Crystal, Space group, System, Theory, Remark, Calculated E_gap [eV], experiment
zinc-blende SiGe, F-43m, -, HSEsol, -, 1.07, "Si0.5Ge0.5 (alloy, amorphous): optical gap = 1.43 eV (film, hydrogenated a-Si,Ge:H, about 50 at.% Ge, magnetron sputtered, Tauc plot)"
rock-salt titanium carbide(110) surface, Fm-3m, thickness t = 4.6 Å, DFT (PBE), -, 0.00, -
Ag5Cl3IBr, Imm2, -, r2SCAN meta-GGA, -, 1.24, -
ordered In0.5Al0.5Sb, P-4m2, -, PBE0, -, 2.04, -
SrCa2F6(10-10) surface, P-3m1, thickness t = 6.8 Å, DFT (PBEsol), -, 6.08, -
SnSi2CGe2, Cm, -, DFT (PBEsol), -, 0.00, -
PbZr3O8, Cmmm, -, PBE0, -, 3.70, -
Ag2TaNbO6, R3, -, HSE06@PBE, -, 3.71, -
Cr5Te5S3, Cm, -, DFT (PBEsol), -, 0.00, -
bismuth ferrite(11-20) surface, R3c, thickness t = 8.2 Å, DFT (PBEsol), not the ground state, 0.00, -
AuGaSeTe(11-20) surface, R3m, thickness t = 8.6 Å, DFT (PBEsol), -, 0.87, -
α-quartz silica, -, -, GW (G₀W₀@PBE), -, 8.83, "band gap = 9.0 eV (quartz, approximate)"
SnPbGeSiO8, Pmmm, -, HSE06 hybrid DFT, -, 1.75, -
hexagonal diamond silicon(10-10) surface, P63/mmc, "16.7 Å slab, dangling bonds saturated with H", PBE0@PBE, "doubtful: differences from other cells or methods may come from unequal k-meshes, smearings or other settings", 1.95, "bulk Si (4-layer polytype, P63/mmc): band gap = 1.2 eV (optical transmission)"
theta-alumina, -, -, DFT-LDA, -, 4.80, band gap = 7.4 eV (θ)
ordered Mg0.5Zn0.5O(11-20) surface, R-3m, thickness t = 7.5 Å, DFT (PBEsol), -, 0.90, "Mg0.5Zn0.5O (alloy, P63mc): band gap = 4.5 eV (film)"
BiSbS3, Cm, -, r2SCAN meta-GGA, -, 1.16, -
ZrNb2, Fmmm, -, revPBE, -, 0.00, -
TlAlSSe(11-20) surface, R3m, thickness t = 7.3 Å, DFT (PBEsol), -, 1.09, -
ordered InTe0.5S0.5, -, 2D form, r2SCAN meta-GGA, -, 1.77, -
CdSnGe2O7, C2, -, GW (G₀W₀@PBE), -, 3.22, -
Hg2SiO4, Fddd, "2D form, thickness 1 layer", PBE+D3(BJ), -, 2.79, -
ordered Al0.75In0.25N, Cmmm, -, PBEsol+SOC, -, 2.82, -
monoclinic GaAlO3(100) surface, C2/m, thickness t = 17.3 Å, DFT-LDA, -, 3.29, "GaAlO3 (alloy, R-3c): band gap = 6.45 eV (film, XPS energy-loss onset)"
Na4Ag4Se2TeS, I4mm, -, r2SCAN meta-GGA, -, 0.77, -
Lu2GaAlO6, R3, -, HSE06 hybrid DFT, -, 5.45, -
Co3Al2Fe, P-3m1, -, r²SCAN+rVV10, -, 0.00, -
FeCoNiAl, P4mm, "(110) surface, 8.1 Å film", DFT (PBEsol), -, 0.00, -
GeSiN2O(100) surface, P21, thickness t = 14.5 Å, revPBE, -, 2.97, -
BaSrZr2O6, Amm2, -, AM05, -, 3.12, -
Mg3ZnSe2S2, Cm, -, GLLB-SC, -, 4.14, -
CsHClF, Ima2, "(010) surface, 10.3 Å film", HSE06 hybrid DFT, -, 6.32, -